Simulation summary

We ran r²SCAN, from the optical spectrum on hcp Al [P63/mmc] and found that its plasma energy of the free electrons is 12.76 eV. When Al (Fm-3m) is measured, the plasma energy is 12.5 eV (Drude fit to optical data).